Computed values

Nb6AlGa [Pm-3], on the lattice of Nb6AlSn; DFT-PBEsol; computed band gap 0.00 eV
MnGe$_{4}$S$_{5}$ [I4, tetragonal]; DFT (LDA) (remark: not the ground state; doubtful: it includes the strain energy of another functional's geometry); E$_{form}$ -0.34 eV atom⁻¹
Li$_{6}$PO$_{5}$Br [F$\bar{4}$3m, cubic], +0.5% biaxial strain in the (001) plane; DD-PBE0; computed minimum direct band gap 8.670 eV
LaCu$_{2}$O$_{4}$ [I4$_{1}$/a, tetragonal]; DFT-r2SCAN; electronic density of states near the Fermi level (within about 0.4 eV) 0.220 states/eV per atom; degree of spin polarisation around E$_{F}$ 77.47 %; largest on-site spin moment 0.322 μB
CdPb3SSe3 [Amm2], Pm order; MS2 (remark: doubtful: it includes the strain energy of another functional's geometry); ΔE relative to the Amm2 configuration -7.692 meV atom⁻¹
Sc$_{2}$TaNbN$_{4}$O$_{2}$ [Pm, monoclinic]; LAK (remark: doubtful: it includes the strain energy of another functional's geometry); E$_{form}$ -2.00 eV atom⁻¹
CoP$_{2}$ [Pa$\bar{3}$, cubic]; DFT-PBEsol; E$_{form}$ -0.43 eV atom⁻¹
Sc$_{2}$Ru$_{4}$GaTl [P4/mmm, tetragonal]; WC (remark: doubtful: it includes the strain energy of another functional's geometry); E$_{form}$ -0.22 eV atom⁻¹
MgZn5Se2Te4 [P3m1]; BLYP (remark: doubtful: it includes the strain energy of another functional's geometry); E$_{form}$ -0.66 eV atom⁻¹
CrF$_{5}$ [C2/m, monoclinic]; HSE06+D3(BJ); magnetic moment per atom 0.17 μB/atom
GaBNSb [P3m1]; rev-vdW-DF2; computed band gap 0.00 eV
Rb$_{2}$K$_{2}$ZnP$_{2}$ [R$\bar{3}$m, rhombohedral]; DFT-PBEsol; volume 35.2 A^3/atom
tungstenite (WS$_{2}$) [P6$_{3}$/mmc, hexagonal], +2.4% shear strain between [11-20] and [1-100]; r2SCAN+rVV10 (remark: doubtful); m$_{e}$* 0.53 m_0
ZrGe$_{2}$ [P6/mmm, hexagonal]; PET-OMAD-S (machine-learned potential); volume 18.6 A^3/atom; vs experimental value: ZrGe2 (Cmcm): volume 17.78 Å³/atom (diffraction)
C$_{3}$Si$_{7}$ [Cm, monoclinic]; DFT-PBEsol; volume 13.5 A^3/atom
CoCu$_{6}$ [C2/m, monoclinic]; DFT-PBEsol; magnetic moment per atom 0.20 μB/atom